crystal & symmetry & system & functional & remark & result & experiment \\
\hline
Li2RhPtGa4 & R-3m & Sn substituting for Ga (14-fold site), under +2% of biaxial strain in the (0001) plane ({111} on the underlying cubic axes), 1 in 16 & vdW-DF-C09 & doubtful: it includes the strain energy of another functional's geometry & substitution energy 0.3 eV & - \\
ZrO2 & Pca21 & - & GGA-PBE & doubtful: it includes the strain energy of another functional's geometry & ΔH$_f$ -3.4 eV per atom & ZrO2 (baddeleyite, P21/c): formation enthalpy = -1100.6 kJ/mol \\
GaN (gallium(III) nitride) & - & - & r2SCAN meta-GGA & - & calculated bandgap 2.4 eV & band gap = 3.39 eV (wurtzite, 298 K) \\
YB$_6$ (yttrium hexaboride) & Pm$\bar{3}$m, cubic & Hf on the Y site, 1 in 8 & r2SCAN meta-GGA & - & D(E) averaged from about 0.4 eV below to about 0.4 eV above E$_F$ 0.119 states/eV per atom & - \\
ZnCdSe$_2$ & R3m, rhombohedral & neutral missing Se atom (next to 3 Cd and 1 Zn), under +2% of biaxial strain in the (0001) plane ({111} on the underlying cubic axes), 28-atom cell, from the pure elements & PBE+D3 & doubtful: it includes the strain energy of another functional's geometry & formation energy E$_f$ 2.3 eV & - \\
L12 MnPt3 & Pm-3m & (111) surface, 9.1 Å film & r2SCAN meta-GGA & doubtful: it includes the strain energy of another functional's geometry & surface energy 1.8 J/m² & - \\
WMoS2Se2 & P-6m2 & - & GFN1-xTB (tight binding) & doubtful: it relaxed to a cell whose proportions differ from the given one's by over 8% & calculated largest spacing between adjacent energy levels near the Fermi level 1.352 eV; calculated highest occupied to lowest unoccupied eigenvalue gap 1.352 eV & WMoS2Se2 (alloy, P63/mmc): optical gap = 1.74 eV (nanostructure, UV-Vis absorbance) \\
GeSi$_5$N$_8$ & Pm, monoclinic & Se on the N site (site 8 of 8), 1 in 16 & GGA-PBE & - & length of lattice vector a 7.912 Å; length of lattice vector b 3.015 Å; cell length c 7.986 Å; mean dopant–neighbour distance over the 3 closest atoms 2.221 Å; change in cell volume per atom 6.427 % & - \\
gamma-GaSe & R3m & sheet, 3 layers & SevenNet-0+D3(BJ) (machine-learned potential) & - & cleavage energy 0.3 J/m² & - \\
Ga$_2$AlIn$_3$S$_6$ & - & two-dimensional crystal & PBE+D3 & doubtful: it includes the strain energy of another functional's geometry & alloy formation energy referenced to the corresponding InGaS$_2$ and InAlS$_2$ sheets -4.031 meV per atom & - \\
Cs2Se3 & Cmc21 & - & PET-MAD-S 1.6 (machine-learned potential) & - & average volume per atom 39 Å3/atom & volume = 37.86 Å³/atom (diffraction) \\
SbTaSe$_4$ & Cm, monoclinic & two-dimensional crystal, 3 layers & r2SCAN meta-GGA & - & calculated bandgap 0.0 eV & - \\
3R-TaS2 & R3m & sheet, 2 layers & PBE+rVV10L & - & E$_{vac}$ − E$_F$ 6.0 eV & TaS2 (P63/mmc): work function = 5.6 eV \\
AgTa$_2$ & Cmmm, orthorhombic & neutral missing Ta atom (14-fold site), 36-atom cell & r2SCAN meta-GGA & - & D(E) averaged from about 0.4 eV below to about 0.4 eV above E$_F$ 0.849 states/eV per atom & - \\
Bi2Sb2S3Te3 & Cm & sheet, 1 layer & PET-OMAD-S+D3(BJ) (machine-learned potential) & - & ΔH$_f$ -0.2 eV per atom & - \\
AlIn$_2$P$_2$Sb & I$\bar{4}$m2, tetragonal & - & r2SCAN meta-GGA & - & length of lattice vector a 4.214 Å; cell length c 17.90 Å & - \\
AlIn$_4$ScN$_6$ & Pm, monoclinic & - & PET-OMat-S+D3(BJ) (machine-learned potential) & - & transverse wave speed c$_T$ in a polycrystalline solid 3.742 km s⁻¹; elastic Debye temperature θ$_D$ 544.2 K & - \\
vacancy-ordered double perovskite cesium hexaiodotellurate & - & (111) surface, 6.7 Å film & HSE06@PBE & - & ionization energy 6.2 eV & - \\
WMoIrCu5 & Amm2 & - & r2SCAN meta-GGA & - & ΔH$_f$ 0.2 eV per atom & - \\
Ni$_2$Pt & - & slab model of the (001) surface, about 12 Å thick ({110} on the underlying cubic axes), with Ru for the outermost Ni & GGA-PBEsol & - & net spin moment 0.4 μB per atom & - \\
PrOCl & P4/nmm & (100) surface, 3.9 Å film & SevenNet-0 (machine-learned potential) & - & surface energy 0.4 J/m² & - \\
MoSSe & P$\bar{3}$m1, trigonal & - & r²SCAN+D3(BJ) & - & length of lattice vector a 3.234 Å; cell length c 25.34 Å; volumetric mass density 5.990 g/cc; average nearest-neighbor distance ⟨d$_{NN}$⟩ 2.445 Å; average interlayer distance d 6.334 Å & - \\
ZrTe$_2$ (zirconium ditelluride) & P$\bar{3}$m1, trigonal & two-dimensional crystal, 3 layers & LDA+SOC & - & calculated bandgap 0.0 eV & - \\
PtAlMo$_6$ & Pm$\bar{3}$, cubic & neutral antisite Mo on the Pt sublattice, 32-atom cell & GGA-PBEsol & - & mean outward displacement of first-shell atoms from the defect site -0.001 Å; maximum host-atom displacement 0.017 Å & - \\